First-principles data

GGA-PBE gives Sc substituting for Hf in tetragonal SrHfO3 in I4/mcm (1 in 8) (remark: doubtful: the moment doesn't fit the electron count, so bands are partly filled on this k-mesh) a calculated widest gap near the Fermi level of 4.219 eV and a calculated gap between filled and empty levels of 0.000 eV. Experimentally, undoped SrHfO3 (cubic perovskite, Pm-3m) has a band gap of 6.1 eV.
PBE0 predicts that substitutional phosphorus on the selenium site (PSe) (site 2 of 4) in trigonal Cd3Hg3S2Se4 in No. 156 (1 in 12) has a calculated widest gap near the Fermi level of 0.393 eV and a calculated gap between filled and empty levels of 0.000 eV.
revPBE predicts that substitutional tantalum on the titanium site (TaTi) in rhombohedral Mg2TiGeO6 in No. 146 (1 in 4) has a calculated widest gap near the Fermi level of 3.697 eV and a calculated gap between filled and empty levels of 0.000 eV.
HSE predicts that Cl substituting for Se in MoSSe in P-6m2 (1 in 8) has a calculated widest gap near the Fermi level of 0.950 eV, a calculated gap between filled and empty levels of 0.000 eV, a net spin moment of the cell of 1 μB and a largest spin moment on one atom of 0.232 μB. In the lab, MoSSe (Janus 1H monolayer, P3m1) shows an optical gap of 1.75 eV (monolayer, 77 K, photoluminescence).
PBE+D3 gives substitutional boron on the germanium site (BGe) in rutile GeO2 (1 in 8) a calculated widest gap near the Fermi level of 2.328 eV and a calculated gap between filled and empty levels of 0.000 eV. When undoped GeO2 (rutile, P42/mnm) is measured, the band gap is 4.6 eV.
HSE predicts that a neutral hafnium vacancy (VHf) (4-fold site) in cubic Hf5SiN8 in No. 216 (28-atom cell) has a calculated widest gap near the Fermi level of 0.673 eV, a calculated gap between filled and empty levels of 0.000 eV, a net spin moment of the cell of 2 μB and a largest spin moment on one atom of 0.415 μB.
HSE gives Zn substituting for Mg (site 2 of 2) in Mg4GeSnO8 in P3m1 (1 in 8) a calculated widest gap near the Fermi level of 3.914 eV and a calculated gap between filled and empty levels of 3.914 eV.
rSCAN gives substitutional zinc on the gallium site (ZnGa) (site 1 of 2) in tetragonal Ga2BiSe4 in No. 126 (1 in 8) a calculated widest gap near the Fermi level of 2.060 eV and a calculated gap between filled and empty levels of 0.000 eV.
PBE0 predicts that monoclinic Sn4Ge3Si5 in No. 8 has a calculated widest gap near the Fermi level of 1.342 eV.
GGA-PBE predicts that substitutional phosphorus on the oxygen site (PO) (next to 2 Al and 1 Sn) in monoclinic Ga2Al2SnO8 in No. 12 (6.25% P) has a calculated widest gap near the Fermi level of 0.806 eV and a calculated gap between filled and empty levels of 0.806 eV.
HSE gives substitutional nitrogen on the oxygen site (NO) in rokühnite (H4FeO2Cl2) (25% N) (remark: doubtful) a calculated widest gap near the Fermi level of 2.260 eV.
PBE0 predicts that As substituting for C (next to 1 Si and 3 Ti) in TiSiC2 in P63mc (1 in 16) (remark: doubtful) has a calculated widest gap near the Fermi level of 1.321 eV.
r2SCAN+D3(BJ)-ATM predicts that Sc substituting for Mo in MoWS4 in P-6m2 (under -0.5% of biaxial strain in the (0001) plane, 25% Sc) has a calculated widest gap near the Fermi level of 0.750 eV and a calculated gap between filled and empty levels of 0.000 eV. In the lab, undoped MoWS4 (alloy, P63/mmc) shows a band gap of 1.4 eV (photoluminescence at ambient conditions).
GGA-PBE predicts that substitutional tungsten on the niobium site (WNb) in tetragonal K2SbNbO6 in No. 123 (1 in 4) has a calculated widest gap near the Fermi level of 0.221 eV and a calculated gap between filled and empty levels of 0.000 eV.
HSE gives InAlN2 in P3m1 a calculated widest gap near the Fermi level of 1.290 eV and a calculated gap between filled and empty levels of 1.290 eV. Experiment gives Al0.5In0.5N (alloy, wurtzite, P63mc) an optical gap of 2.56 eV (film, sputtered on sapphire, degenerate n-type 10^20-10^21 cm-3, Burstein-Moss shifted).
DFT-LDA gives monoclinic AlTaO4 in No. 13 a calculated widest gap near the Fermi level of 3.519 eV and a calculated gap between filled and empty levels of 3.519 eV.
HSE06@PBE predicts that trigonal S in No. 152 has a calculated widest gap near the Fermi level of 3.618 eV and a calculated gap between filled and empty levels of 3.618 eV. In experiments on S (native sulfur, Fddd), the band gap is 2.6 eV (approximate).
HSE predicts that Sn2SSe3 in P3m1 has a calculated widest gap near the Fermi level of 1.289 eV and a calculated gap between filled and empty levels of 1.289 eV.
vdW-DF-cx gives a neutral tungsten vacancy (VW) (4-fold site) in monoclinic CdZnW2O8 in No. 3 (24-atom cell) a calculated widest gap near the Fermi level of 2.709 eV and a calculated gap between filled and empty levels of 2.709 eV.
PBE0@PBE predicts that monoclinic Y2TaNbO8 in No. 5 has a calculated widest gap near the Fermi level of 6.366 eV and a calculated gap between filled and empty levels of 6.366 eV.
GGA-PBEsol gives a neutral Ge-on-Si antisite (site 4 of 4) in GeSi4C5 in P3m1 (40-atom cell) a calculated widest gap near the Fermi level of 1.566 eV and a calculated gap between filled and empty levels of 1.566 eV.
HSEsol predicts that neutral antisite germanium on the titanium sublattice (GeTi) in orthorhombic TiGeO4 in No. 65 (24-atom cell) has a calculated widest gap near the Fermi level of 3.188 eV and a calculated gap between filled and empty levels of 3.188 eV.
HSE gives rhombohedral In2Ga2P3As in No. 160 a calculated widest gap near the Fermi level of 1.065 eV and a calculated gap between filled and empty levels of 1.065 eV.
GGA-PBEsol predicts that a neutral P-on-As antisite (site 2 of 4) in Ga5PAs4 in Cm (30-atom cell) has a calculated widest gap near the Fermi level of 0.702 eV and a calculated gap between filled and empty levels of 0.702 eV. When undoped GaP0.2As0.8 (alloy, F-43m) is measured, the band gap is 1.65 eV (300 K, direct, electroreflectance).